RhSe (P63/mmc): calculated and measured properties

Volume. Calculations give 16.94 Å³/atom with r²SCAN. Experiment gives 15.95 Å³/atom (diffraction).